Calculated properties

| formula | space group | system | experiment | method | remark | result |
|---|---|---|---|---|---|---|
| CuLuSbI | P3m1 | - | - | PET-OMat-S+D3(BJ) (machine-learned potential) | without LO-TO splitting | highest zone-center phonon frequency 207 cm-1 |
| Al3YN4 | P3m1 | - | - | DFT (r2SCAN) | - | calculated band gap 2.8 eV |
| SnNiCu2 | Pmmn | ε_biax = +4.5% in the (001) plane | - | DFT-PBEsol | - | strain normal to the (001) plane -4.902 % |
| NiIr2Pd3Si3 | Pm | - | - | DFT (LDA) | doubtful: it includes the strain energy of another functional's geometry | formation energy -0.6 eV/atom |
| V4TiSi3 | I4/mcm | - | - | DFT-PBE | - | formation energy -0.6 eV/atom |
| HfMoN2 | P-6m2 | +0.75% biaxial strain in the (0001) plane | - | PET-OMAD-S (machine-learned potential) | - | energy relative to the unstrained cell 1.584 meV/atom; mean in-plane stress, positive in tension 3.215 GPa |
| RuO2 | P42/mnm | -2.4% biaxial strain in the (001) plane | unstrained RuO2 (P42/mnm): volume 10.45 Å³/atom (diffraction) | PET-MAD-S 1.6 (machine-learned potential) | - | volume 10 Å³/atom |
| FePdNi6 | P4/mmm | +1.5% biaxial strain in the (001) plane | - | DFT-PBEsol | doubtful | density of states within about 0.2 eV of the Fermi level 1.165 states/eV per atom; spin polarisation near the Fermi level -67.31 %; largest spin moment on one atom 2.788 μB; energy relative to the unstrained cell 3.537 meV/atom |